First-principles data

Within r²SCAN, triclinic Eu4B2O9 [P-1, no. 2] is found to have a ΔH_f of -3.0 eV atom⁻¹. Within r²SCAN, tetragonal Ce4AuN4Br3 [P4mm, no. 99] is found to have a total magnetic moment per atom of 0.0 Bohr magnetons per atom. Within HSEsol, monoclinic Cu2SnS3 [Cc, no. 9] is found to have a ΔH_f of -0.5 eV atom⁻¹. As measured, Cu2SnS3 (Cc) has a formation enthalpy of -264 kJ/mol (from its formation enthalpy from sulphides). trigonal BiTeI [P3m1, no. 156] was studied in PBEsol's harmonic phonons, where its ΔE_g(ZPR) at fixed lattice constants equals -37 meV and its band gap renormalization at 300 K (fixed lattice) equals -121 meV.